First-principles data

compound & space group & functional & result & experimental value \\
\hline
MnO$_4$V & Cmcm, No. 63 & r²SCAN+U & calculated smallest valence-to-conduction band separation at the same k-point 1.32 eV & - \\
YTa(PO$_{4}$)$_{2}$(SeO$_{4}$) & Cc & HSE & calculated smallest valence-to-conduction band separation at the same k-point 4.55 eV; bandgap calculated with spin–orbit coupling (SOC) 4.53 eV & - \\
CsHgScTe$_3$ & Cmcm, No. 63 & HSE & calculated smallest valence-to-conduction band separation at the same k-point 1.50 eV; bandgap calculated with spin–orbit coupling (SOC) 1.24 eV & - \\
Cl$_3$Re$_6$Se$_8$Tl & P$\bar{1}$, No. 2 & HSE & calculated smallest valence-to-conduction band separation at the same k-point 2.16 eV & - \\
Cu2InAlTeS3 & P1 & HSE & calculated smallest valence-to-conduction band separation at the same k-point 1.70 eV & - \\
Mg$_2$O$_3$Sr & Immm, No. 71 & HSE & calculated smallest valence-to-conduction band separation at the same k-point 4.98 eV & - \\
CuGaSe$_4$Sn & I$\bar{4}$, No. 82 & r²SCAN & calculated smallest valence-to-conduction band separation at the same k-point 0.79 eV & - \\
CuIrF6 & R-3 & HSE & calculated smallest valence-to-conduction band separation at the same k-point 2.08 eV; bandgap calculated with spin–orbit coupling (SOC) 1.99 eV & - \\
Sr3Zr2O7 & I4/mmm & HSE & calculated smallest valence-to-conduction band separation at the same k-point 5.03 eV & - \\
zincblende BeSe & F$\bar{4}$3m, No. 216 & HSE & calculated smallest valence-to-conduction band separation at the same k-point 5.34 eV; bandgap calculated with spin–orbit coupling (SOC) 3.35 eV & smallest direct gap = 5.5 eV (zincblende, direct gap at zone centre), band gap = 4.3 eV (adamantine, 300 K) \\
ordered Cd$_{0.2}$Zn$_{0.8}$O & Cmc2$_1$, No. 36 & HSE06+D3 & calculated smallest valence-to-conduction band separation at the same k-point 2.14 eV; bandgap calculated with spin–orbit coupling (SOC) 2.13 eV; crystal density 6.08 g/cm³; decomposition energy (negative if stable) 22 meV/atom & - \\
Ca$_3$MoO$_6$ & R$\bar{3}$, No. 148 & HSE & calculated smallest valence-to-conduction band separation at the same k-point 4.03 eV; bandgap calculated with spin–orbit coupling (SOC) 4.02 eV & - \\
Tl4AgBr4F & Immm & HSE06+D3 & calculated smallest valence-to-conduction band separation at the same k-point 2.75 eV; bandgap calculated with spin–orbit coupling (SOC) 2.39 eV; crystal density 6.85 g/cm³; decomposition energy (negative if stable) 62 meV/atom & - \\
KBi2CuS4 & Cmc21 & HSE & calculated smallest valence-to-conduction band separation at the same k-point 1.50 eV; bandgap calculated with spin–orbit coupling (SOC) 0.77 eV & - \\
SrAlTaO5 & C2/c & r²SCAN & calculated smallest valence-to-conduction band separation at the same k-point 4.54 eV & - \\
BrIn & Cmcm, No. 63 & r²SCAN+rVV10 & calculated smallest valence-to-conduction band separation at the same k-point 1.42 eV & smallest direct gap = 2.33 eV (2 K, polarised reflection) \\